Computed values

SrCo2O3 (No. 65), sheared by +1.12% between the [001] and [010] axes | GGA-PBEsol (remark: doubtful) | highest spin magnetic moment among all atomic sites 1.162 μ_B
inverse Heusler Mn2CoAl (No. 216) | LDA (remark: doubtful) | highest spin magnetic moment among all atomic sites 2.186 μ_B
Sr2CuF8 (C2/m), on the lattice of Ca2CuF8 | HSE | highest spin magnetic moment among all atomic sites 0.568 μ_B
RbMnCl3 (No. 127), ↑↑↓ | N12 | highest spin magnetic moment among all atomic sites 4.387 μ_B | energy relative to the ferromagnetically initialized state -47.88 meV per Mn atom; vs expt.: RbMnCl3 (phase not stated): ordered moment 3.9 μB (for Mn, 4.2 K, from (100)+(003)+(101) magnetic lines, neutron diffraction)
Cs2NiF5 (No. 123) | WC | highest spin magnetic moment among all atomic sites 0.620 μ_B
Gd2CuO4 (No. 139), at 4 GPa | HSE | highest spin magnetic moment among all atomic sites 6.840 μ_B
BaFeCoP2O8 (No. 146) | r²SCAN | highest spin magnetic moment among all atomic sites 3.829 μ_B
Ti4CrN4 (No. 87) | GGA-PBEsol (remark: doubtful: two programs disagree under PBEsol) | highest spin magnetic moment among all atomic sites 0.400 μ_B
cubic KMnCl3, at 4 GPa | rMGGAC | highest spin magnetic moment among all atomic sites 4.469 μ_B; vs expt.: KMnCl3 (β, Pnma) at ambient pressure: ordered moment 3.78 μB (for Mn, spiral magnetic structure)
CaNi3Sn4O12 (No. 204) | r²SCAN | highest spin magnetic moment among all atomic sites 1.680 μ_B
GdSH (P4/nmm), at 2 GPa | r²SCAN | highest spin magnetic moment among all atomic sites 6.768 μ_B
CsYMnCl6 (No. 162) | r²SCAN | highest spin magnetic moment among all atomic sites 4.526 μ_B | relative energy vs. P312 ordering 76.42 meV atom⁻¹
K2RuI6 (No. 225) | SCAN+rVV10 | highest spin magnetic moment among all atomic sites 1.388 μ_B
TlFeCl6 (R-3), spins up-up-down | GGA-PBEsol | highest spin magnetic moment among all atomic sites 3.716 μ_B | total energy with respect to the ferromagnetically initialised state -39.52 meV per Fe atom
CaVO2 (No. 12) | TASK | highest spin magnetic moment among all atomic sites 2.602 μ_B
UNiGa5 (No. 123) | GGA-PBEsol (remark: not the ground state; doubtful) | highest spin magnetic moment among all atomic sites 0.764 μ_B
Gd3TiO (P-4m2), on the lattice of Gd3ZrO | HSE (remark: doubtful) | highest spin magnetic moment among all atomic sites 6.993 μ_B
BaCrF6 (R-3m), spins alternating (10-11) planes | SOGGA | highest spin magnetic moment among all atomic sites 1.905 μ_B
K2MnCl4Br2 (I4/mmm), +1.2% uniaxial strain along [001] | GGA-PBEsol | highest spin magnetic moment among all atomic sites 2.877 μ_B | magnetocrystalline anisotropy K per atom (K > 0 for an easy axis) -0.039 meV atom⁻¹ | MCA energy density (+ easy axis, − easy plane) -0.241 MJ/m³ | atomic orbital magnetic moment (most magnetic element) -0.004 μ_B | E_strain 0.126 meV atom⁻¹ | applied uniaxial stress (σ > 0 for tension) 0.173 GPa
Ca3NiMnO6 (No. 167), ε_biax = -3.6% in the (11-20) plane, all other strains zero | PBEsol+U (remark: not the ground state) | highest spin magnetic moment among all atomic sites 2.971 μ_B; vs expt.: unstrained Ca3NiMnO6 (R-3c): ordered moment 2.2 μB (for Mn, neutron powder diffraction)
RuAgF6 (No. 148), +2.4% uniaxial deformation along [0001] | r²SCAN | highest spin magnetic moment among all atomic sites 2.107 μ_B
CuCoRhF6 (No. 149), all spins aligned parallel | TM | highest spin magnetic moment among all atomic sites 2.691 μ_B
C12H12Cl4CuN2 (No. 2) | r²SCAN+D3(BJ) | highest spin magnetic moment among all atomic sites 0.553 μ_B
FeZn6 (Fm-3m), +2% biaxial strain in the (111) plane | r²SCAN (remark: doubtful) | highest spin magnetic moment among all atomic sites 2.218 μ_B
Ba2WCuO6 (No. 139) | r²SCAN | highest spin magnetic moment among all atomic sites 0.692 μ_B
murdochite-type Mg6MnO8, -0.5% uniaxial deformation along [001] | vdW-DF-C09 | highest spin magnetic moment among all atomic sites 2.729 μ_B
KNaMnCl6 (No. 149) | HSE | highest spin magnetic moment among all atomic sites 3.236 μ_B
Co4NiVS8 (No. 160), (0001) in-plane biaxial strain of +2% | r²SCAN | highest spin magnetic moment among all atomic sites 2.190 μ_B | E_strain 8.788 meV atom⁻¹ | ⟨σ_∥⟩ (tension positive) 4.643 GPa
Hf2SnV2S10 (No. 164) | HSEsol | highest spin magnetic moment among all atomic sites 1.272 μ_B
CuAs2O4 (P42/mbc), +0.75% biaxial strain in the (110) plane | r²SCAN+D3(BJ) | highest spin magnetic moment among all atomic sites 0.676 μ_B | E_strain 0.471 meV atom⁻¹ | ⟨σ_∥⟩ (tension positive) 0.987 GPa
RbFeO6I (P312), at 20 GPa | BLYP | highest spin magnetic moment among all atomic sites 1.586 μ_B
CrIBr2 (C2), spins alternating (001) planes | r²SCAN+rVV10 | highest spin magnetic moment among all atomic sites 3.008 μ_B | total energy with respect to the ferromagnetically initialized calculation 0.65 meV per Cr atom